When the tantalum tungsten silicide Ta₂WSi₆ in C222, No. 21 is calculated with LAK, the density of states within about 0.4 eV of the Fermi level is 0.248 states/eV per atom. We ran HSE06@PBE on a 2D sheet of ordered In₀.₅Ga₀.₅Se in Pm, No. 6 (1-layer) and found that its electron affinity is 3.87 eV. When SnPbSTe in R3m, No. 160 is calculated with DFT-PBE, the calculated band gap is 0.27 eV. When a (110) slab of ordered Mg₀.₅Zn₀.₅O in P4/mmm, No. 123 (8.5 Å slab) is calculated with r2SCAN+D4, the surface energy is 1.10 J/m2. When Pd_{Au} (2-fold site) in gold phosphide Au₂P₃ in C2/m, No. 12 (1 out of 12) is calculated with PET-OMat-S (machine-learned potential), the substitution energy is -0.25 eV. We ran DFT-PBEsol on the (001) surface of KSbS2 in C2/c (8.8 Å film) and found that its ionization energy is 4.58 eV. When Hf3TiO8 in Immm is calculated with DFT-PBEsol, the volume is 11.8 Å³/atom. We ran DFT (LDA) on Al5Ga3P7Sb in Cm (remark: doubtful: it includes the strain energy of another functional's geometry) and found that its formation energy is -0.43 eV/atom. When Sn substituting for As (site 5 of 6) in InGa2As3 in P3m1 (1 in 18) is calculated with PBE+D3(BJ) (remark: doubtful: it includes the strain energy of another functional's geometry), the substitution energy is 1.45 eV. We ran DFT-PBE on zinc-blende Si₀.₅Ge₀.₅ in F4̄3m, No. 216 and found that its volume is 21.9 Å³/atom. When bulk ZnSnO3 (R-3) is measured, the band gap is 3.7 eV (powder, optical absorption). When the (001) surface of ZnSnO3 in C2/m (12.0 Å film) is calculated with optB86b-vdW+U, the calculated smallest direct gap is 1.737 eV. We ran DFT (r2SCAN) on Mo₂Ti₂CN₃ in Imm2, No. 44 and found that its density of states within about 0.2 eV of the Fermi level is 0.336 states/eV per atom. We ran PBE+rVV10L on Ga_{Zn} (site 1 of 3) in Zn₃Mg₃S₅Se in P3m1, No. 156 (1 out of 12) (remark: doubtful: the moment doesn't fit the electron count, so bands are partly filled on this k-mesh) and found that its net spin moment of the cell is 0.766 μB and its largest spin moment on one atom is 0.200 μB. We ran DFT (LDA) on a (110) slab of lithium arsenide in Fm3̄m, No. 225 (6.5 Å slab) (remark: doubtful: it includes the strain energy of another functional's geometry) and found that its surface energy is 0.82 J/m2. We ran DFT-PBEsol on a (100) slab of niobium rhenium germanide NbReGe₄ in C2/m, No. 12 (16.5 Å slab) and found that its work function is 4.87 eV. When ordered Sc₀.₇₅In₀.₂₅N in R3̄m, No. 166 is calculated with DFT-PBEsol, the lattice constant a is 3.207 Å, the lattice constant c is 31.10 Å, the density is 5.499 g/cm³, the mean distance to the nearest neighbour is 2.246 Å and the mean distance from In to its 6 nearest neighbours is 2.305 Å. We ran DFT-PBEsol on a neutral S-on-As antisite in a sheet of AsSbSTe2 (under +1.5% of biaxial strain in its plane, 35-atom cell) and found that its height between the outermost atoms is 7.014 Å, its mean outward shift of the defect site's first shell of neighbours is 0.093 Å and its largest shift of a host atom is 0.490 Å. In experiments on In0.2Ga0.8N (alloy, P63mc), the band gap is 2.58 eV (film, 51 nm, band-edge photoluminescence peak). When neutral Heᵢ in ordered In₀.₂Ga₀.₈N in I4̄, No. 82 (cell size N_atoms = 30) is calculated with HSE06@PBE, the calculated widest gap near the Fermi level is 2.397 eV and the calculated gap between filled and empty levels is 2.397 eV. When neutral Al_{W} in intermetallic WAl₅ in P6₃22, No. 182 (cell size N_atoms = 36) is calculated with DFT-PBE, the mean outward shift of the defect site's first shell of neighbours is 0.035 Å and the largest shift of a host atom is 0.070 Å. We ran DFT-PBE on a (110) slab of intermetallic MnCoCuAl in P4mm, No. 99 (6.3 Å slab) (remark: not the ground state) and found that its density of states within about 0.2 eV of the Fermi level is 0.592 states/eV per atom, its spin polarisation near the Fermi level is -7.66 % and its largest spin moment on one atom is 3.515 μB. When a (101̄0) slab of wurtzite silicon carbide (d_slab = 10.7 Å, hydrogen termination) is calculated with DFT-PBE, the electron affinity is 2.19 eV. We ran DFT-PBEsol on In_{Si} in HgCu₂SiSe₄ in I4̄, No. 82 (1 out of 4) and found that its substitution energy is -0.07 eV. When the (100) surface of HfTiO4 in Pmma (5.8 Å film) is calculated with WC, the calculated smallest direct gap is 2.503 eV. We ran DFT-PBE on the (11-20) surface of Zn2SeTe in R3m (4.2 Å film) and found that its mean distance to the nearest neighbour is 2.459 Å, its distance between the film's outermost nuclei is 2.785 Å and its shortest distance between two atoms is 2.405 Å. When O substituting for N in rock-salt ZrN in Fm-3m (1 in 16) is calculated with DFT-PBE, the density of states within about 0.4 eV of the Fermi level is 0.305 states/eV per atom. When neutral V_{O} (site 3 of 3) in ordered Ba₀.₅Sr₀.₅NbO₃ in P4/mmm, No. 123 (cell size N_atoms = 30) is calculated with DFT-PBE, the density of states within about 0.4 eV of the Fermi level is 0.267 states/eV per atom. We ran PBE+D3(BJ) on a 2D sheet of ordered GaTe₀.₂₅Se₀.₇₅ in P2/m, No. 10 (1-layer) and found that its formation energy is -0.43 eV/atom. When the (110) surface of HfTaSi in Fmmm (6.7 Å film) is calculated with DFT-PBE, the mean distance to the nearest neighbour is 2.655 Å, the distance between the film's outermost nuclei is 5.474 Å and the shortest distance between two atoms is 2.581 Å. We ran HSE06@PBE on the (010) surface of AlBN2 in Pmc21 (5.0 Å film) and found that its ionization energy is 6.06 eV. When neutral V_{Si} (site 1 of 4) in ordered Zr₀.₅Ti₀.₅Si₂ in Amm2, No. 38 (cell size N_atoms = 30) is calculated with DFT-PBEsol, the density of states within about 0.4 eV of the Fermi level is 0.303 states/eV per atom. In experiments on Li2CO3 (C2/c), the optical gap is 7.5 eV (roughly, between 7.1 and 7.6 eV by the onset's assumed shape, at 295 K, by reflection electron energy loss spectroscopy). We ran DFT-PBE on lithium carbonate in C2/m, No. 12 and found that its calculated band gap is 4.51 eV. When Pd_{Pt} (site 2 of 2) in intermetallic Fe₂Pt₃Ni₃ in Pmm2, No. 25 (8.33% Pd substitution) is calculated with DFT (r2SCAN), the density of states within about 0.4 eV of the Fermi level is 0.588 states/eV per atom, the spin polarisation near the Fermi level is -51.79 %, the net spin moment of the cell is 41.11 μB and the largest spin moment on one atom is 3.406 μB.